When L12 TiAl3 in Pm-3m (-0.5% uniaxial strain along [110]) is calculated with PBEsol, the atomic volume is 15.4 A^3/atom.
We ran PBEsol+DMFT on TiTa in P21/m and found that its calculated E_g is 0.00 eV.
We ran LDA on Br2 Cl1 Na3 in P3̄m1, no. 164 (remark: without LO-TO splitting) and found that its ω_max(Γ) is 229 cm^-1.
Experiment gives unstrained V (Im-3m) a band gap of 0 eV (a metal, no gap). When bcc vanadium metal (ε = +1.5% along [111], all other strain components zero) is calculated with HSE06, the calculated E_g is 0.00 eV.
We ran LDA on Nb2 S1 Se1 Ti2 in Imma, no. 74 and found that its atomic volume is 16.6 A^3/atom.
When Br1 F1 Sn1 in C2/m, no. 12 (pressurized to 8 GPa) is calculated with r2SCAN+rVV10, the lowest zone-centre optic mode frequency (negative when imaginary) is 17.99 cm^-1.
We ran MVS on F4 N2 Ta1 in P1̄, no. 2 (-1.5% [001] uniaxial strain) and found that its density of states N(E) averaged over approximately E_F ± 0.2 eV is 0.694 states/eV per atom.
When N3 Ta2 Ti1 in P6̄2c, no. 190 is calculated with r2SCAN, the ρ is 11.34 g/cc, the average nearest-neighbor distance is 2.064 Å, the a-axis lattice constant is 5.161 Å, the c lattice constant is 5.734 Å and the Ti-site bond length averaged over the 6 nearest neighbours is 2.141 Å.